DFT results

Compound	Space group	experimental value	Method	Remark	Result
monoclinic Cu₂MgSiSe₂S₂	No. 5	-	HSE	-	300 K lattice thermal conductivity (LTC) along a from the Peierls–Boltzmann equation using HSE06 4.24 W/(m K); lattice thermal conductivity along the b axis at room temperature from the Boltzmann transport equation with HSE06 4.19 W/(m K); c-axis lattice thermal conductivity at room temperature from the Boltzmann transport equation with HSE06 4.41 W/(m K); mean free path above which phonons carry half of the heat at room temperature (Boltzmann transport, HSE06) 124.4 nm; κL,avg (300 K, isotopically pure, BTE, HSE06) 4.24 W/(m K); four-phonon contribution to the total scattering rate of heat-carrying phonons at room temperature (HSE06) 12.7 %
orthorhombic CaTa₂O₆ (calcium metatantalate)	No. 60	-	HSE	-	300 K lattice thermal conductivity (LTC) along a from the Peierls–Boltzmann equation using HSE06 3.40 W/(m K); lattice thermal conductivity along the b axis at room temperature from the Boltzmann transport equation with HSE06 3.52 W/(m K); c-axis lattice thermal conductivity at room temperature from the Boltzmann transport equation with HSE06 6.42 W/(m K); mean free path above which phonons carry half of the heat at room temperature (Boltzmann transport, HSE06) 33.5 nm; κL,avg (300 K, isotopically pure, BTE, HSE06) 4.48 W/(m K); four-phonon scattering fraction for heat-carrying phonons at room temperature (BTE, HSE06) 4.3 %
cubic ZnCoFe₄O₈	No. 216	-	HSE	without scattering by spins	300 K lattice thermal conductivity (LTC) along a from the Peierls–Boltzmann equation using HSE06 18.89 W/(m K); lattice thermal conductivity along the b axis at room temperature from the Boltzmann transport equation with HSE06 18.89 W/(m K); c-axis lattice thermal conductivity at room temperature from the Boltzmann transport equation with HSE06 18.89 W/(m K); κL,avg (300 K, isotopically pure, BTE, HSE06) 19.03 W/(m K); phonon thermal conductivity in the direction of highest conductivity at room temperature from HSE06 Boltzmann transport calculations 18.89 W/(m K)
Zn2SnGeP4	I-4	-	HSE	-	300 K lattice thermal conductivity (LTC) along a from the Peierls–Boltzmann equation using HSE06 33.08 W/(m K); lattice thermal conductivity along the b axis at room temperature from the Boltzmann transport equation with HSE06 33.08 W/(m K); c-axis lattice thermal conductivity at room temperature from the Boltzmann transport equation with HSE06 32.85 W/(m K); mean free path above which phonons carry half of the heat at room temperature (Boltzmann transport, HSE06) 455.9 nm; κL,avg (300 K, isotopically pure, BTE, HSE06) 35.74 W/(m K); four-phonon scattering fraction for heat-carrying phonons at room temperature (BTE, HSE06) 9.3 %
orthorhombic PrAsTe	No. 62	-	HSE	k-mesh untested	300 K lattice thermal conductivity (LTC) along a from the Peierls–Boltzmann equation using HSE06 4.56 W/(m K); lattice thermal conductivity along the b axis at room temperature from the Boltzmann transport equation with HSE06 7.14 W/(m K); c-axis lattice thermal conductivity at room temperature from the Boltzmann transport equation with HSE06 3.56 W/(m K); κL,avg (300 K, isotopically pure, BTE, HSE06) 5.17 W/(m K); phonon thermal conductivity in the direction of highest conductivity at room temperature from HSE06 Boltzmann transport calculations 7.14 W/(m K)
trigonal CaMg₂Bi₂	No. 164	thermal conductivity = 2.9 W/(m K) (polycrystal, 302 K, less the electrons' part)	HSE	-	300 K lattice thermal conductivity (LTC) along a from the Peierls–Boltzmann equation using HSE06 4.34 W/(m K); lattice thermal conductivity along the b axis at room temperature from the Boltzmann transport equation with HSE06 4.34 W/(m K); c-axis lattice thermal conductivity at room temperature from the Boltzmann transport equation with HSE06 4.59 W/(m K); mean free path above which phonons carry half of the heat at room temperature (Boltzmann transport, HSE06) 56.4 nm; κL,avg (300 K, isotopically pure, BTE, HSE06) 4.45 W/(m K); four-phonon scattering fraction for heat-carrying phonons at room temperature (BTE, HSE06) 12.2 %
tetragonal RbCuMnS₂	No. 119	-	HSE	without scattering by spins	300 K lattice thermal conductivity (LTC) along a from the Peierls–Boltzmann equation using HSE06 1.81 W/(m K); lattice thermal conductivity along the b axis at room temperature from the Boltzmann transport equation with HSE06 1.81 W/(m K); c-axis lattice thermal conductivity at room temperature from the Boltzmann transport equation with HSE06 0.89 W/(m K); κL,avg (300 K, isotopically pure, BTE, HSE06) 1.51 W/(m K); phonon thermal conductivity in the direction of highest conductivity at room temperature from HSE06 Boltzmann transport calculations 1.81 W/(m K)
ilmenite-type cadmium metagermanate	-	-	HSE	-	300 K lattice thermal conductivity (LTC) along a from the Peierls–Boltzmann equation using HSE06 9.12 W/(m K); lattice thermal conductivity along the b axis at room temperature from the Boltzmann transport equation with HSE06 9.12 W/(m K); c-axis lattice thermal conductivity at room temperature from the Boltzmann transport equation with HSE06 6.56 W/(m K); mean free path above which phonons carry half of the heat at room temperature (Boltzmann transport, HSE06) 48.5 nm; κL,avg (300 K, isotopically pure, BTE, HSE06) 8.39 W/(m K); four-phonon scattering fraction for heat-carrying phonons at room temperature (BTE, HSE06) 6.9 %
dolomite-type barium titanium borate	-	-	HSE	-	300 K lattice thermal conductivity (LTC) along a from the Peierls–Boltzmann equation using HSE06 4.20 W/(m K); lattice thermal conductivity along the b axis at room temperature from the Boltzmann transport equation with HSE06 4.20 W/(m K); c-axis lattice thermal conductivity at room temperature from the Boltzmann transport equation with HSE06 1.30 W/(m K); mean free path above which phonons carry half of the heat at room temperature (Boltzmann transport, HSE06) 3.1 nm; κL,avg (300 K, isotopically pure, BTE, HSE06) 3.27 W/(m K); four-phonon scattering fraction for heat-carrying phonons at room temperature (BTE, HSE06) 19.2 %
orthorhombic ScAsTe	No. 62	-	HSE	-	300 K lattice thermal conductivity (LTC) along a from the Peierls–Boltzmann equation using HSE06 4.84 W/(m K); lattice thermal conductivity along the b axis at room temperature from the Boltzmann transport equation with HSE06 6.47 W/(m K); c-axis lattice thermal conductivity at room temperature from the Boltzmann transport equation with HSE06 4.07 W/(m K); mean free path above which phonons carry half of the heat at room temperature (Boltzmann transport, HSE06) 30.0 nm; κL,avg (300 K, isotopically pure, BTE, HSE06) 5.19 W/(m K); four-phonon scattering fraction for heat-carrying phonons at room temperature (BTE, HSE06) 3.7 %
Mg2InPN4	Pmn21	-	HSE	-	300 K lattice thermal conductivity (LTC) along a from the Peierls–Boltzmann equation using HSE06 34.78 W/(m K); lattice thermal conductivity along the b axis at room temperature from the Boltzmann transport equation with HSE06 25.75 W/(m K); c-axis lattice thermal conductivity at room temperature from the Boltzmann transport equation with HSE06 34.30 W/(m K); mean free path above which phonons carry half of the heat at room temperature (Boltzmann transport, HSE06) 366.7 nm; κL,avg (300 K, isotopically pure, BTE, HSE06) 32.21 W/(m K); four-phonon scattering fraction for heat-carrying phonons at room temperature (BTE, HSE06) 2.2 %
Zn3InGaO6	R3m	-	HSE	-	300 K lattice thermal conductivity (LTC) along a from the Peierls–Boltzmann equation using HSE06 28.77 W/(m K); lattice thermal conductivity along the b axis at room temperature from the Boltzmann transport equation with HSE06 28.77 W/(m K); c-axis lattice thermal conductivity at room temperature from the Boltzmann transport equation with HSE06 15.83 W/(m K); mean free path above which phonons carry half of the heat at room temperature (Boltzmann transport, HSE06) 130.9 nm; κL,avg (300 K, isotopically pure, BTE, HSE06) 25.43 W/(m K); four-phonon scattering fraction for heat-carrying phonons at room temperature (BTE, HSE06) 6.6 %
trigonal MgZn₄Se₅	No. 156	-	HSE	-	300 K lattice thermal conductivity (LTC) along a from the Peierls–Boltzmann equation using HSE06 13.47 W/(m K); lattice thermal conductivity along the b axis at room temperature from the Boltzmann transport equation with HSE06 13.47 W/(m K); c-axis lattice thermal conductivity at room temperature from the Boltzmann transport equation with HSE06 8.60 W/(m K); mean free path above which phonons carry half of the heat at room temperature (Boltzmann transport, HSE06) 78.9 nm; κL,avg (300 K, isotopically pure, BTE, HSE06) 12.55 W/(m K); four-phonon scattering fraction for heat-carrying phonons at room temperature (BTE, HSE06) 14.5 %
tetragonal MgZn₃Se₄	No. 121	-	HSE	-	300 K lattice thermal conductivity (LTC) along a from the Peierls–Boltzmann equation using HSE06 12.92 W/(m K); lattice thermal conductivity along the b axis at room temperature from the Boltzmann transport equation with HSE06 12.92 W/(m K); c-axis lattice thermal conductivity at room temperature from the Boltzmann transport equation with HSE06 12.99 W/(m K); mean free path above which phonons carry half of the heat at room temperature (Boltzmann transport, HSE06) 149.4 nm; κL,avg (300 K, isotopically pure, BTE, HSE06) 13.51 W/(m K); four-phonon scattering fraction for heat-carrying phonons at room temperature (BTE, HSE06) 14.0 %
orthorhombic NaTa₃O₈	No. 72	-	HSE	-	300 K lattice thermal conductivity (LTC) along a from the Peierls–Boltzmann equation using HSE06 3.99 W/(m K); lattice thermal conductivity along the b axis at room temperature from the Boltzmann transport equation with HSE06 2.95 W/(m K); c-axis lattice thermal conductivity at room temperature from the Boltzmann transport equation with HSE06 2.69 W/(m K); mean free path above which phonons carry half of the heat at room temperature (Boltzmann transport, HSE06) 7.5 nm; κL,avg (300 K, isotopically pure, BTE, HSE06) 3.21 W/(m K); four-phonon scattering fraction for heat-carrying phonons at room temperature (BTE, HSE06) 12.1 %
ilmenite cadmium titanate	No. 148	-	HSE	-	300 K lattice thermal conductivity (LTC) along a from the Peierls–Boltzmann equation using HSE06 5.91 W/(m K); lattice thermal conductivity along the b axis at room temperature from the Boltzmann transport equation with HSE06 5.91 W/(m K); c-axis lattice thermal conductivity at room temperature from the Boltzmann transport equation with HSE06 4.94 W/(m K); mean free path above which phonons carry half of the heat at room temperature (Boltzmann transport, HSE06) 47.2 nm; κL,avg (300 K, isotopically pure, BTE, HSE06) 5.63 W/(m K); four-phonon scattering fraction for heat-carrying phonons at room temperature (BTE, HSE06) 8.0 %